Simulation summary

bowieite (Rh2S3) by revTPSS -> energy of formation -0.44 eV per atom [measured: formation enthalpy = -262.47 kJ/mol (298 K)]
L12 Fe3Pt (space group Pm-3m) by rev-vdW-DF2 -> energy of formation -0.05 eV per atom
Cs2CuNbSe4 (space group Fddd) by PBE -> energy of formation -1.01 eV per atom
orthorhombic TiB (space group Pnma) by revTPSS -> energy of formation -0.92 eV per atom [measured: formation enthalpy = -160.25 kJ/mol (single crystal, 298.15 K, reduced from 2340 K using estimated entropy and heat capacity; uncertainty 38 kJ/mol, Knudsen effusion mass spectrometry)]
orthorhombic NdFeO3 by vdW-DF2 -> energy of formation -2.67 eV per atom [measured: formation enthalpy = -1362 kJ/mol (298.15 K)]
tetragonal ErVO4 (space group I41/amd) by rev-vdW-DF2 -> energy of formation -3.21 eV per atom
AlB2-type CrB2 by BLYP -> energy of formation -0.26 eV per atom [measured: formation enthalpy = -119.4 kJ/mol (298 K, solute-solvent drop calorimetry)]
HoRh2 (space group Fd-3m) by BEEF-vdW -> energy of formation -0.76 eV per atom
alpha-ThSi2-type LaSi2 (space group I41/amd) by BEEF-vdW -> energy of formation -0.64 eV per atom [measured: formation enthalpy = -183 kJ/mol (298 K)]
GdC2 (space group I4/mmm) by PBE -> energy of formation -0.19 eV per atom [measured: formation enthalpy = -101.2 kJ/mol (298 K, solid-state galvanic cell)]
NbBr5 (space group P-1) by r2SCANh -> energy of formation -1.05 eV per atom [measured: NbBr5 (phase not stated): formation enthalpy = -556.4 kJ/mol (298 K)]
Bi3O4Cl (space group C2/c) by HSE06 -> energy of formation -1.18 eV per atom
orthorhombic SmBiW2O9 (space group Pnma) by LDA -> energy of formation -2.61 eV per atom
tetragonal ScCu2 (space group I4/mmm) by rev-vdW-DF2 -> energy of formation -0.29 eV per atom
C40 NbSi2 by PBE -> energy of formation -0.56 eV per atom [measured: formation enthalpy = -161.1 kJ/mol (powder, 298 K, direct synthesis calorimetry)]
triclinic WOF4 (space group P-1) by rev-vdW-DF2 -> energy of formation -2.66 eV per atom [measured: WOF4 (C2/m): formation enthalpy = -1394.4 kJ/mol (298.15 K)]
zinc-blende AlSb by SCAN -> energy of formation -0.21 eV per atom [measured: formation enthalpy = -12.44 kcal/mol (sphalerite, 298 K, extrapolated from 800 K with constant ΔCp, solid-electrolyte emf)]
tetragonal Zr2Ag (space group I4/mmm) by PET-OMATPES (a learned potential that was trained on r2SCAN), at its own relaxed structure and not DFT's -> energy of formation -0.12 eV per atom
tetragonal GdAg2 (space group I4/mmm) by LAK -> energy of formation -0.13 eV per atom
KVO3 (space group Pbcm) by HSE06 -> energy of formation -2.41 eV per atom [measured: formation enthalpy = -1170 kJ/mol (orthorhombic)]
pyrite-type MnSe2 by r2SCAN -> energy of formation -0.63 eV per atom [measured: formation enthalpy = -180.5 kJ/mol (single crystal, 298.15 K, recalculated from 630-760 K with estimated heat capacity, emf)]
NaCl-type GdAs by revPBE+D3 -> energy of formation -1.58 eV per atom [measured: formation enthalpy = -74.4 kcal/mol (NaCl structure)]
TiRh (space group P4/mmm) by r2SCAN -> energy of formation -0.80 eV per atom [measured: TiRh (phase not stated): formation enthalpy = -143 kJ/mol, or -0.741 eV/atom (calorimetry at 1400 K, high-temperature mixing calorimetry)]
NiCr2O4 (space group Fd-3m) by PBE0 -> energy of formation -2.11 eV per atom [measured: formation enthalpy = -1375.7 kJ/mol (cubic, 298 K)]
cubic TlCl (space group Pm-3m) by HSE06 -> energy of formation -1.03 eV per atom [measured: formation enthalpy = -49.37 kcal/mol (298 K)]
yellow InCl by r2SCAN -> energy of formation -0.98 eV per atom [measured: formation enthalpy = -186.2 kJ/mol (cubic, 298 K)]
cubic ZnCr2O4 (space group Fd-3m) by LDA -> energy of formation -2.07 eV per atom [measured: formation enthalpy = -1550 kJ/mol (298 K, thermochemical tables)]
CeCo3B2 (space group P6/mmm) by PBEsol -> energy of formation -0.54 eV per atom
antifluorite K2Te by r2SCAN -> energy of formation -1.23 eV per atom
Ce3Pd3Bi4 (space group I-43d) by r2SCAN+rVV10 -> energy of formation -0.89 eV per atom
MoSi2-type OsAl2 by vdW-DF2 -> energy of formation -0.57 eV per atom
orthorhombic Th2S3 (space group Pnma) by r2SCANh -> energy of formation -2.28 eV per atom [measured: formation enthalpy = -262 kcal/mol (298 K)]